Calculated properties

[GGA-PBE] orthorhombic strontium plumbate: calculated E_g = 0.79 eV [observed: band gap 1.76 eV (optical)]
[RPA] cubic sodium chlorate, based on the r2SCAN crystal structure: cohesive energy (E_c) = 2.59 eV/atom
[revPBE+D3] PbF2 (lead difluoride) (space group No. 225): E_f = -2.32 eV/atom [observed: formation enthalpy -676.13 kJ/mol, or -2.3359 eV/atom (beta)]
[optB86b-vdW] hcp Re (space group P63/mmc): volume per atom = 14.8 Å^3/atom [observed: volume 14.71 Å³/atom (diffraction)]
[MS2] zinc aluminate spinel: K_0 = 213 GPa [observed: bulk modulus 201.7 GPa (gahnite, powder, isothermal, third-order Birch-Murnaghan, unusually high K' = 7.62)]
[BLYP] Ca2CuO3 (dicalcium cuprate) (space group No. 71): volume per atom = 13.2 Å^3/atom [observed: volume 12.56 Å³/atom (diffraction)]
[r2SCAN+rVV10] PbTaSe2 (space group No. 187): longitudinal sound speed = 3.26 km/s, transverse elastic wave velocity = 1.56 km/s, Θ_D = 155 K [observed: Debye temperature 144 K (single crystal, calorimetric, low-temperature heat capacity)]
[RPBE] wolframite nickel(II) tungstate: E_f = -1.53 eV/atom [observed: formation enthalpy -270.9 kcal/mol (298 K)]
[HSE] Ba6Al4(B6O13)(B6O14)(BO3)2 (space group P-1): calculated E_g = 6.25 eV
[LDA] tetragonal tungsten disilicide: E_f = -0.44 eV/atom [observed: formation enthalpy -22.4 kcal/mol, or -0.324 eV/atom (298 K)]
[vdW-DF-cx] Be (beryllium) (space group No. 194): a-axis length = 2.275 Å, c-axis lattice parameter = 3.575 Å [observed: a = 2.286, c = 3.589 Å (hcp, single crystal, 300 K, single-crystal energy-dispersive XRD)]
[BLYP] C15 SmRh2: volume per atom = 19.3 Å^3/atom [observed: volume 17.86 Å³/atom (diffraction)]
[r2SCANh] TlCl (thallous chloride) (space group No. 221): E_f = -1.18 eV/atom [observed: formation enthalpy -204 kJ/mol (cubic, 298 K)]
[LAK] mullite-type BiMn2O5 (remark: in its own antiferromagnetic order): net magnetization = 0.00 μB/atom
[r2SCAN+rVV10] gupeiite (triiron silicide): longitudinal sound speed = 5.88 km/s, transverse elastic wave velocity = 2.76 km/s, Θ_D = 374 K [observed: Debye temperature 437 K (calorimetric)]
[LC-ωPBE] KYbSiS4 (space group No. 4), based on the r2SCAN crystal structure: calculated E_g = 6.11 eV [observed: KYbSiS4 (monoclinic): band gap 2.34 eV (single crystal)]